{"compound": "indium antimonide (InSb)", "experimental value": "volume = 34.12 Å³/atom (diffraction)", "method": "r2SCAN meta-GGA", "cell volume per atom [Å³/atom]": 35.2}
{"compound": "CeB4", "space_group": "P4/mbm", "experimental value": "a = 7.198, c = 4.085 Å (D1_e (ThB4 type))", "method": "MS2", "lattice parameter a [Å]": 7.158, "c-axis length [Å]": 4.072}
{"compound": "copper metaborate CuB2O4", "method": "DFT (PBEsol)", "remark": "in its own antiferromagnetic order", "magnetization M [μ_B/atom]": 0.00}
{"compound": "trigonal barium magnesium tantalate (Ba3MgTa2O9)", "space_group": "P-3m1", "method": "HSEsol", "computed E_g [eV]": 4.89}